Computed values

compound; space group; expt.; theory; remark; cell volume per atom [Å^3/atom]
RbCdInI6; P312; -; GGA-PBEsol; -; 45
antiperovskite Ba3SnO; Pm-3m; volume 32.34 Å³/atom (diffraction); MACE-MPA-0 (machine-learned potential); -; 33
Zr2TaTiO8; C222; -; SevenNet-l3i5 (machine-learned potential); -; 14
Bi2In2Te3S3; Pm; -; r²SCAN+D3(BJ); -; 29
Li2TlCl3; P-4m2; -; HSE; -; 24
Ba4Mg4AlGa3; I4mm; -; GGA-PBEsol; -; 30
Cd2Zn3S2Se3; R3m; -; HSE; -; 24
La4Y3ScO12; P-1; -; GGA-PBEsol; -; 14
FeGaGe; Fddd; -; GGA-PBEsol; -; 14
TaPtAl; F-43m; -; PET-OMat-S (machine-learned potential); -; 19
KAg3ZrSeS3; R3m; -; HSE; -; 28
TiFeH; Pmma; -; HSE; doubtful: the cells may be in different spin or electronic states, so their differences needn't come from the stated change; 9
P (phosphorus); P-3m1; P (Cmce): volume 19.03 Å³/atom (293 K, diffraction); DFT-LDA; -; 18
LiYbCu2P2; P-3m1; -; GGA-PBEsol; -; 14
BaAlSiF; P4/nmm; -; GGA-PBEsol; -; 21
ScTaO4 (scandium tantalate); Cmmm; -; MACE-MPA-0 (machine-learned potential); -; 12